Calculations on K₃B₆O₁₀Cl (R3m) with PBEsol yield an a-axis lattice constant of 10.062 Å and a c of 8.911 Å. In experiments on it, a = 10.075, c = 8.864 Å (296 K, diffraction).
Calculations on chalcanthite (CuSO₄·5H₂O) with revTPSS yield an a-axis lattice constant of 5.988 Å, a lattice parameter b of 6.074 Å, a c of 11.134 Å, a lattice angle α of 78.08 degrees, a β of 81.95 degrees and an angle between the a and b axes of 73.64 degrees. Experiment gives it a = 5.968, b = 6.096, c = 10.637 Å (single crystal, 100 K, single-crystal X-ray diffraction, on the paper's own axes).
Calculations on NaInO2 (R-3m) with B3LYP yield an a-axis lattice constant of 3.271 Å and a c of 16.491 Å. In the lab, it shows a = 3.235 Å (rhombohedral delafossite, hexagonal setting).
With r2SCAN0, we obtain for Sb5O7I (P21/c) an a-axis lattice constant of 6.827 Å, a lattice parameter b of 12.979 Å, a c of 13.616 Å and a β of 120.79 degrees.
With r2SCAN0, we obtain for tetragonal Nb₅Ge₃ an a-axis lattice constant of 10.146 Å and a c of 5.098 Å. As measured, it has a = 10.146, c = 5.136 Å (W5Si3 type).
With revTPSS, we obtain for Re₂P (Pnma) an a-axis lattice constant of 5.528 Å, a lattice parameter b of 2.918 Å and a c of 9.980 Å. Experiment gives it a = 5.54, b = 2.939, c = 10.04 Å (diffraction, on the paper's own axes).
Calculations on chalcopyrite MgSiP₂ with r2SCAN+rVV10 yield an a-axis lattice constant of 5.715 Å and a c of 10.152 Å. In experiments on it, a = 5.721 Å (chalcopyrite, 298 K).
With BLYP, we obtain for C40 VSi₂ an a-axis lattice constant of 4.656 Å and a c of 6.427 Å. Experiment gives VSi2 (P6422) a = 4.562, c = 6.359 Å (hexagonal, CrSi2 type).
Calculations on rock-salt NaF with PBE0 yield an a-axis lattice constant of 4.636 Å. In the lab, it shows a = 4.62 Å (cubic).
With revPBE, we obtain for LiYbW₂O₈ (P2/c) an a-axis lattice constant of 5.039 Å, a lattice parameter b of 6.102 Å, a c of 11.063 Å and a β of 114.78 degrees.
With rev-vdW-DF2, we obtain for wolframite-type MgWO4 (P2/c) an a-axis lattice constant of 4.702 Å, a lattice parameter b of 5.712 Å, a c of 4.948 Å and a β of 90.52 degrees. In the lab, MgWO4 (P2/c) shows a = 4.689, b = 5.675, c = 4.928 Å (wolframite, powder x-ray diffraction, on the paper's own axes).
With LDA, we obtain for Nb₃Au (Pm3̄n) an a-axis lattice constant of 5.139 Å. As measured, it has a = 5.211 Å (W3O type (cP8), polycrystal, X-ray diffraction).
Calculations on MoSi2-type OsAl₂ with MS2 yield an a-axis lattice constant of 3.150 Å and a c of 8.314 Å. As measured, it has a = 3.162, c = 8.302 Å.
With PBE, we obtain for full-Heusler Co₂MnSn an a-axis lattice constant of 5.989 Å. As measured, it has a = 5.989 Å (L2_1 (Heusler)).
With revTPSS, we obtain for CsYHgSe₃ (Cmcm) an a-axis lattice constant of 4.252 Å, a lattice parameter b of 16.203 Å and a c of 11.015 Å. Experiment gives it a = 4.223, b = 15.839, c = 10.997 Å (153 K, diffraction, on the paper's own axes).
Calculations on ilmenite NaBiO₃ with PBE0 yield an a-axis lattice constant of 5.560 Å and a c of 16.093 Å. In experiments on it, a = 5.567, c = 15.989 Å (diffraction).